We ran DFT-r2SCAN on AlGa2Zr [I-4m2] and found that its energy of formation is -0.53 eV/atom. When CeCu2O4Sr [C2/c] is calculated with DFT-r2SCAN, the density is 5.08 g/cm³, the energy above competing phases is 33 meV/atom and the cohesive energy is 5.45 eV/atom. We ran DFT-r2SCAN on BaMg3PbBiF [P4/nmm] and found that its net moment is 0.00 μB/atom. We ran HSE06+D3 on ILaO4Pb3 [Cmcm] and found that its energy of formation is -1.70 eV/atom. We ran DFT-r2SCAN on Cl4K2Mg [I4/mmm] and found that its calculated least direct gap is 5.94 eV. When Ba2OTe [R-3m] is calculated with DFT-HSE06, the calculated least direct gap is 2.31 eV. In experiments on Ba2OTe (P4/nmm), the optical gap is 2.93 eV (for light polarised perpendicular to c, at an unstated temperature, by optical absorption, on a thin flake of a single crystal). When tantalum oxyphosphate [Cc] is calculated with DFT-r2SCAN, the net moment is 0.00 μB/atom. When BiCa2I [I4_1/amd] is calculated with r2SCAN+rVV10, the volume is 34.4 Å³/atom.